Computed values

When Nb incorporated on the Ti sublattice (Nb_Ti) in TiTaCr4 in #216 (1 of 4 replaced) is calculated with BEEF-vdW, the ΔE_sub is 0.24 eV. We ran WC on Ti2Fe3Sb2 in #160 and found that its theoretical widest band gap in the vicinity of the Fermi level is 0.629 eV and its theoretical highest occupied to lowest unoccupied eigenvalue gap is 0.629 eV. We ran HSE06 on a neutral Ge monovacancy (V_Ge) (site 9 of 9) in ordered Sn0.4375Ge0.5625 in #156 (48 atoms per supercell) and found that its theoretical highest occupied to lowest unoccupied eigenvalue gap is 0.000 eV. We ran PBEsol on neutral N at an interstitial site (N_i) in Nb5B2As in #69 (32-atom cell, chemical potentials of the pure elements) and found that its formation energy E_f is -0.43 eV. When a (110)-oriented surface of Ba2V2O7 in #12 (18.5 Å slab) is calculated with vdW-DF3-opt2, the theoretical direct band gap is 3.456 eV. Experimentally, bulk Ba2V2O7 (P-1) has a band gap of 3.09 eV (powder, UV-visible absorption edge). When a (001)-oriented surface of CoGeO3 in #15 (7.4 Å slab) is calculated with HSE06, the VBM depth below vacuum is 7.38 eV. We ran PBEsol on a neutral Sr monovacancy (V_Sr) in SrAgO2 in #123 (32 atoms per supercell) and found that its density of states within about 0.4 eV of the Fermi energy is 0.312 states/eV per atom. When In2ScPd3 in #123 is calculated with HSE06, the density of states within about 0.4 eV of the Fermi energy is 0.342 states/eV per atom. We ran r2SCAN+rVV10+SOC on a 2D sheet of Bi2SbGaTe6 in #6 (layer count 2) (remark: doubtful: the gap is so narrow that the bands may be crossed or inverted) and found that its theoretical direct band gap is 0.304 eV. When Zn incorporated on the Ge sublattice (Zn_Ge) in Ni2Ge in #194 (1 of 12 replaced) is calculated with HSE06, the ΔE_sub is 0.44 eV. When a neutral C monovacancy (V_C) in Sn3Ge4C in #156 (32-atom cell, chemical potentials of the pure elements) is calculated with r²SCAN (remark: doubtful), the formation energy E_f is -2.07 eV. When Cd substituting for Al in MgLaPt4Al2 in R-3m (1 in 8) is calculated with PBEsol, the ΔE_sub is 1.56 eV.